Calculations on Ag3SbSe4 (I-42m) with r2SCAN+rVV10 yield an average volume per atom of 27.1 Å³ per atom.
With HSE06 hybrid DFT, we obtain for Ga2GeSe (I-42d) a lattice thermal conductivity along the a axis at 300 K from the Boltzmann transport equation with HSE06 of 9.18 W/(m K), a bb component of the lattice thermal conductivity tensor at 300 K (BTE with HSE06 force constants) of 9.18 W/(m K), a HSE06 lattice thermal conductivity κ_lat in the c direction at 300 K from the phonon Boltzmann equation of 8.99 W/(m K), a thermal-conductivity-weighted median phonon mean free path at 300 K from HSE06 BTE calculations of 85.8 nm, an average lattice thermal conductivity without isotope scattering at 300 K from the Boltzmann transport equation using HSE06 of 9.31 W/(m K) and a fractional four-phonon scattering rate Γ_4/Γ_tot of heat-carrying phonons at 300 K from the HSE06 Boltzmann transport equation (BTE) of 9.7 %.
With r2SCAN+U, we obtain for Ni4MgO8 (R-3m) (remark: without LO-TO splitting) a highest phonon wavenumber at q = 0 (without LO–TO splitting) of 661 cm^-1.
Calculations on V4W3Al (Pmmm) with GGA-PBEsol yield an average volume per atom of 14.1 Å³ per atom.
With r2SCAN meta-GGA, we obtain for BiAsS3 (Pnma) a calculated band gap E_g of 0.91 eV.
With r2SCAN meta-GGA, we obtain for the (100) face of ZnNi4Zr (F-43m) (no spin) a surface energy γ of 2.24 J/m^2.
As measured, V5Rb3O14 (P31m) has a volume of 15.78 Å³/atom (293 K, diffraction). With r2SCAN+rVV10, we obtain for V5Rb3O14 (P31m) an average volume per atom of 15.2 Å³ per atom.
With DFT-LDA, we obtain for Mo5Cr11 (Pm) a density ρ of 8.90 g/cm3 and a DOS at E_F of 0.728 per eV per atom.
With HSE06+D3, we obtain for MoTeS (P-3m1) (temperature: 300) a HSE06 lattice thermal conductivity κ_lat in the c direction at 300 K from the phonon Boltzmann equation of 3.77 W/(m K).
Measurements on CdSe (P63mc) find a shear modulus of 15.3 GPa and a Young's modulus of 41 GPa (polycrystal, 298 K). Calculations on CdSe (P3_221) with r2SCAN meta-GGA yield a G of 20 GPa and a modulus of elasticity of 49 GPa.
Calculations on Co2MnGe (Fm-3m) with r2SCAN meta-GGA yield a second-highest principal plasma energy divided by the highest of 1, a flat-surface absorptance averaged over the solar spectrum of 50 %, a visible light transmission (VLT) at 10 nm film thickness of 27 %, a negative of the ratio of the real to the imaginary part of the permittivity at 633 nm of 0.00, a reflectivity at 633 nm of 39 % and a difference in reflectivity between polarization directions at a wavelength of 633 nm of 0 points.
When Ag0.5In0.5ZnS2 (alloy) is measured, the optical gap is 1.95 eV (solid solution of ZnS and AgInS2). With HSE06 hybrid DFT, we obtain for InZn2AgS4 (I-42m) a calculated band gap E_g of 2.21 eV.
Calculations on Ti6AlGe (P-6m2) with r2SCAN meta-GGA yield a K_0 of 128 GPa.
Calculations on the (100) face of Al2Pd2La (P4/nmm) with r2SCAN meta-GGA yield a surface energy γ of 1.26 J/m^2.
Calculations on In3Ba7O2 (Cmmm) with r2SCAN+rVV10, from the optical spectrum yield a plasma frequency of the Drude term of 1.78 eV.
With r2SCAN meta-GGA, we obtain for scheelite-type HfGeO4 a max. AOFM for longitudinal acoustic waves of 1.18 10⁻¹⁵ s³/kg, a max. Brillouin FOM (n⁷p²/ρv) of 26.9 10⁻⁹ m² s/kg, a dn_avg/dP of -0.89 10⁻³ per GPa and a maximum stress-optic coefficient of 4.49 per TPa.
With r2SCAN meta-GGA, we obtain for HoOF (R-3m) a lattice thermal conductivity along the most conductive direction at 300 K (BTE, r2SCAN) of 7.50 W/(m K).
Calculations on the (101) face of SnHgAg2TeS3 (P1) with r2SCAN meta-GGA yield a surface energy γ of 0.24 J/m^2.
With r2SCAN meta-GGA, we obtain for the (201) face of Ga2Mg3La (C2/m) a vacuum work function of 3.02 eV.
With r2SCAN+rVV10, with independent particles, we obtain for SbTe2Se6 (C2/m) a film k at 193 nm of 1.97 and a film n at 193 nm of 0.69.
With r2SCAN meta-GGA, we obtain for Zn4SeS3 (Pmn2_1) a calculated direct gap E_g^dir of 2.53 eV and a calculated band-gap energy (incl. SOC) of 2.49 eV.
Calculations on In5CdS8 (F-43m) with phonons alone in r2SCAN, at 300 K yield an electronic mean free path ℓ at T = 300 K from r²SCAN, with any spin–orbit coupling correction included of 2.9 nm and an electron-phonon resistivity ρ_e-ph at T = 300 K of 154.03 μΩ·cm.
Calculations on AlY3O6 (Cmc2_1) with Boltzmann equation in r2SCAN yield a Wigner coherence term as a fraction of the total lattice thermal conductivity at 300 K (r2SCAN, Boltzmann transport) of 8.00 % and a mode-averaged phonon linewidth normalized by frequency at 300 K with the r2SCAN meta-GGA of 1.8 %.
Calculations on AlZnNa (Imma) with r2SCAN meta-GGA yield a net spin moment of 0.00 μB per atom.
Measurements on BePo (F-43m) find a density of 7.3 g/cm³ (sphalerite). Calculations on zinc-blende BePo (F-43m) with HSE06 hybrid DFT yield a calculated direct gap E_g^dir of 2.53 eV, a calculated band-gap energy (incl. SOC) of 1.37 eV, a density ρ of 7.25 g/cm3 and an E_hull (compound itself excluded from the hull) of -152 meV atom⁻¹.
With HSE06+D3, we obtain for HgCd4Se5 (R3m) a calculated direct gap E_g^dir of 1.02 eV, a density ρ of 6.24 g/cm3 and an E_hull (compound itself excluded from the hull) of 1 meV atom⁻¹.
Calculations on TcP3 (Pnma) with r2SCAN meta-GGA yield a density ρ of 5.14 g/cm3, an E_hull (compound itself excluded from the hull) of -3 meV atom⁻¹ and an atomisation energy per atom of 4.63 eV per atom.
Calculations on Li2Ta4O11 (R-3c) with r2SCAN meta-GGA yield a calculated band gap E_g of 3.97 eV.
With r2SCAN+rVV10, we obtain for Dy2Tb3Te6 (C2/m) a formation enthalpy of -1.66 eV per atom.
Calculations on the (110) face of CuMn (P4/mmm) with r2SCAN meta-GGA yield a surface energy γ of 1.52 J/m^2.
Calculations on the (100) face of BiNbTi2 (P4_2/mmc) with r2SCAN meta-GGA yield a surface energy γ of 1.53 J/m^2.
With r2SCAN+rVV10, we obtain for HfC2N4 (Pbcn) a formation enthalpy of -0.65 eV per atom.